First-principles data

- MgVO$_{3}$ in Cmcm, orthorhombic: PBEsol+DMFT largest lasting moment of a d shell in the paramagnet 1.010 μB, largest instantaneous moment of a d shell 1.585 μB
- Ag$_{4}$RhCu in I422, tetragonal: MACE-MPA-0 (machine-learned potential) (remark: doubtful: the cell is unstable against strain in DFT) elastic constant C11 92.80 GPa, elastic constant C12 106.1 GPa, elastic constant C13 68.45 GPa, elastic constant C33 134.1 GPa, elastic constant C44 18.69 GPa
- Tl$_{2}$ICl in Amm2, orthorhombic, -1% (001) biaxial strain: rVV10 (remark: doubtful) longest distance from Tl to its first shell of neighbours 3.774 Å
- TiNiAgAl in F$\bar{4}$3m, cubic, external pressure of 8 GPa: SevenNet-l3i5 (machine-learned potential) volume 13.5 Å³ per atom
- Zr2AuAg in Pmm2: DFT (r2SCAN) resistivity at 300 K 42.7 μΩ cm
- MgTiRhTl in F-43m: GW (G0W0 from r2SCAN) calculated smallest direct gap 1.203 eV
- InAl$_{5}$As$_{3}$P$_{3}$ in P3m1, trigonal, -2% (0001) biaxial strain: hybrid DFT (HSE06) lattice constant a 3.910 Å, lattice constant c 19.81 Å, density 3.593 g/cm³, mean distance to the nearest neighbour 2.400 Å, shortest distance from P to its first shell of neighbours 2.369 Å, longest distance from P to its first shell of neighbours 2.386 Å
- tetragonal RbLi2VO4 in I-42m, #121: DFT (r2SCAN) volume 13.4 Å³ per atom
- Pd$_{2}$Ni$_{4}$ZnCd$_{5}$ in I4/mmm, tetragonal: DFT (r2SCAN) lowest optical phonon at the zone centre (negative if imaginary) 72.21 cm⁻¹
- In$_{2}$SbPS$_{6}$ in Pmn2$_{1}$, orthorhombic: PET-OMAD-S (machine-learned potential) (remark: without LO-TO splitting) highest zone-center phonon frequency 473 cm⁻¹
- Ba$_{2}$HfZrP$_{4}$ in P2/m, monoclinic: MACE-MPA-0 (machine-learned potential) lowest optical phonon at the zone centre (negative if imaginary) 66.88 cm⁻¹
- Sc$_{4}$SnB$_{2}$Se in P$\bar{6}$m2, hexagonal: HISS density of states within about 0.2 eV of the Fermi level 0.451 states/eV per atom
- MgY$_{2}$ZrN$_{4}$ in I$\bar{4}$2m, tetragonal: PBE0 elastic constant C33 147.4 GPa, elastic constant C44 61.91 GPa, Poisson's ratio (Hill average) 0.349, longitudinal speed of sound in a polycrystal 6.261 km/s, transverse speed of sound in a polycrystal 3.011 km/s, elastic Debye temperature 398.2 K
- PbFeO3 in Pm-3m: DFT (r2SCAN) (remark: without LO-TO splitting) highest zone-center phonon frequency 472 cm⁻¹
- antifluorite K$_{2}$S, uniaxial strain ε = +1% along [111]: PET-OMAD-S (machine-learned potential) volume 33.0 Å³ per atom [lab value: unstrained K2S (Fm-3m): volume = 33.65 Å³/atom (diffraction)]
- Ba$_{2}$HfTaO$_{6}$ in Fm$\bar{3}$m, cubic: DFT (LDA) calculated band gap 0.00 eV